Computed values

[DFT (LDA)] ordered Si0.1Ge0.9 (#119), ε_[110] = -0.8%, uniaxial (remark: without LO-TO splitting): highest phonon wavenumber at q = 0 (without LO–TO splitting) = 402 cm⁻¹
[DFT (PBEsol)] Li7TaO6 (#146) (remark: without LO-TO splitting): highest phonon wavenumber at q = 0 (without LO–TO splitting) = 741 cm⁻¹
[DFT (r2SCAN)] SrInSn (#186) (remark: without LO-TO splitting): highest phonon wavenumber at q = 0 (without LO–TO splitting) = 140 cm⁻¹
[hybrid DFT (HSE06)] MgScPtZn (#216) (remark: without LO-TO splitting): highest phonon wavenumber at q = 0 (without LO–TO splitting) = 271 cm⁻¹
[DFT (LDA)] VPd2Cu (#123) (remark: without LO-TO splitting): highest phonon wavenumber at q = 0 (without LO–TO splitting) = 276 cm⁻¹
[DFT (PBEsol)] Zr2Pt2GaP (#122) (remark: without LO-TO splitting): highest phonon wavenumber at q = 0 (without LO–TO splitting) = 276 cm⁻¹
[SevenNet-l3i5 (machine-learned potential)] BaAlF6 (#225) (remark: without LO-TO splitting): highest phonon wavenumber at q = 0 (without LO–TO splitting) = 558 cm⁻¹
[DFT (PBEsol)] Cd3HgSe2Te2 (#156) (remark: without LO-TO splitting): highest phonon wavenumber at q = 0 (without LO–TO splitting) = 186 cm⁻¹
[DFT (r2SCAN)] ZrTiPt2Cu2In2 (#115) (remark: without LO-TO splitting): highest phonon wavenumber at q = 0 (without LO–TO splitting) = 225 cm⁻¹
[PET-OMAD-S (machine-learned potential)] double perovskite MgLa2GeO6 (remark: without LO-TO splitting): highest phonon wavenumber at q = 0 (without LO–TO splitting) = 682 cm⁻¹
[PET-MAD-S 1.6 (machine-learned potential)] Mg5Si (#189) (remark: without LO-TO splitting): highest phonon wavenumber at q = 0 (without LO–TO splitting) = 275 cm⁻¹
[DFT (PBEsol)] K2PdSe2 (#36), at the lattice parameters of K2PdS2 (remark: without LO-TO splitting): highest phonon wavenumber at q = 0 (without LO–TO splitting) = 265 cm⁻¹
[PET-OMAD-S (machine-learned potential)] WAu5 (Cmmm), on the lattice of WIr5 (remark: without LO-TO splitting): highest phonon wavenumber at q = 0 (without LO–TO splitting) = 225 cm⁻¹
[PET-MAD-S 1.6 (machine-learned potential)] Cs3TlF4 (#160) (remark: without LO-TO splitting): highest phonon wavenumber at q = 0 (without LO–TO splitting) = 226 cm⁻¹
[MACE-MPA-0 (machine-learned potential)] TaVGa (Imma), -1% biaxial strain in the (100) plane (remark: without LO-TO splitting): highest phonon wavenumber at q = 0 (without LO–TO splitting) = 318 cm⁻¹
[DFT (PBEsol)] chalcostibite copper antimony disulfide, ε_biax = -1% in the (001) plane (remark: without LO-TO splitting): highest phonon wavenumber at q = 0 (without LO–TO splitting) = 348 cm⁻¹ [expt.: CuSbS2 (chalcostibite, Pnma): highest zone-centre phonon = 335 cm⁻¹ (film, Raman)]